DFT results

| Compound | Space group | experimental value | Functional | Formation energy per atom [eV atom⁻¹] |
|---|---|---|---|---|
| NaCo8Al6Bi2 | P4/mmm | - | r2SCAN | -0.28 |
| SrLa2Cu2O7 | I4/mmm | - | r2SCAN | -2.39 |
| ThFe2P2 | Pnma | - | r2SCAN+rVV10 | -0.85 |
| NaGeNbO5 | P21/c | - | r2SCAN | -2.40 |
| M-fergusonite dysprosium orthotantalate | - | - | r2SCAN | -3.58 |
| W7Tc5Zn2Si22 (tungsten technetium zinc silicide) | P4/mmm | - | r2SCAN | -0.37 |
| Sc4Si3Te | Cmcm | - | r2SCAN+rVV10 | -1.00 |
| Y3Nb2Si3 (yttrium niobium silicide) | P63/mcm | - | r2SCAN | -0.66 |
| GaAlSe3 | Cm | - | r2SCAN | -0.84 |
| Ca16Hf15PoO48 | P-1 | - | PBE0 | -3.37 |
| Li4MgGe2TeSe6 | Cc | - | r2SCAN | -0.96 |
| AlAsO3 | C2/c | - | r2SCAN+rVV10 | -2.23 |
| Lu15W8TcO48 (lutetium tungsten technetium oxide) | P2 | - | r2SCAN | -3.17 |
| Na3C2As | P3m1 | - | r2SCAN | -0.30 |
| calcium chromite (CaCr2O4) | Pnma | formation enthalpy = -1830 kJ/mol, or -2.71 eV/atom (298 K, thermochemical tables) | r2SCAN+U | -2.71 |
| ScSiTe | P-3m1 | - | r2SCAN | -0.76 |
| ZnH4As2O8 | Fdd2 | - | r2SCAN | -1.23 |
| Y-Cu-Bi compound Y5Cu4Bi3 | P-3m1 | - | r2SCAN | -0.63 |
| Ta2Cs3As4O12Cl | P21/c | - | r2SCAN | -2.06 |
| InNbTe2 | P-6m2 | - | r2SCAN+rVV10 | -0.39 |
| calcite-type ScBO3 | R-3c | - | PBEsol | -3.09 |
| RbTi2N3 (rubidium titanium nitride) | P-3m1 | - | r2SCAN | -1.33 |
| V2AlB8 (vanadium aluminum boride) | C2/m | - | r2SCAN | -0.36 |
| AcPaC2 (actinium protactinium carbide) | R-3m | - | r2SCAN | -0.21 |
| CsIr2Al9 | I41/amd | - | r2SCAN | -0.38 |
| Nb7SeS2 | C2/m | - | r2SCAN | -0.57 |
| dicalcium diarsenate (Ca2As2O7) | C2 | - | r2SCAN | -2.27 |
| Mo17ReS36 | P-6m2 | - | HSE06+D3 | -0.93 |
| LiBeSb | F-43m | - | r2SCAN | -0.34 |
| Mg-Rh-Ir-Cu compound Mg8Rh3IrCu12 | R-3m | - | r2SCAN | -0.22 |
| Ti4Cd2AlC2Bi | P-3m1 | - | r2SCAN+rVV10 | -0.58 |
| Ti6Sc2Co2Sr15O35 | P-1 | - | r2SCAN | -3.10 |